{"compound": "C24H18N6", "space_group": "P-1", "measured": "volume 10.20 Å³/atom (298 K, diffraction)", "method": "r2SCAN+rVV10", "average volume per atom [Å^3/atom]": 10}
{"compound": "intermetallic BaRh3Pb2", "space_group": "P6/mmm", "system": "using the BaRh3Sn2 cell parameters", "method": "HSE12+SOC", "density of states within about 0.2 eV of the Fermi energy [states/eV per atom]": 0.224}
{"compound": "Mo2VSi2C5", "space_group": "P3m1", "method": "DFT-LDA", "density of states within about 0.2 eV of the Fermi energy [states/eV per atom]": 0.532}
{"compound": "Sc5SbBi4", "space_group": "I4/m", "method": "DFT (PBEsol)", "average volume per atom [Å^3/atom]": 26}
{"compound": "PbI2 (lead(II) iodide)", "system": "sheet", "method": "DFT (r2SCAN)", "hole conductivity effective mass (directional harmonic mean) [m_0]": 1.280}
{"compound": "vanadium aluminum carbide (V5AlC2)", "space_group": "Immm", "method": "DFT (PBEsol)", "Θ_D (elastic) [K]": 644.7}
{"compound": "SrB6", "space_group": "Pm-3m", "measured": "density 3.39 g/cm³, a = 4.198 Å", "method": "DFT (r2SCAN)", "mass per unit volume [g/cm^3]": 3.445, "⟨d_NN⟩ [Å]": 1.901, "lattice parameter along the a axis [Å]": 4.189, "mean distance d_avg of the 24 nearest atoms from the Sr site [Å]": 3.082}
{"compound": "yttrium nickel boride (YNi2B2)", "space_group": "Fddd", "system": "uniaxial strain ∥ [001]: -2%", "method": "DFT (r2SCAN)", "density of states within about 0.2 eV of the Fermi energy [states/eV per atom]": 0.463, "strain energy E_s [meV/atom]": 1.777, "applied uniaxial stress (σ > 0 for tension) [GPa]": -2.556}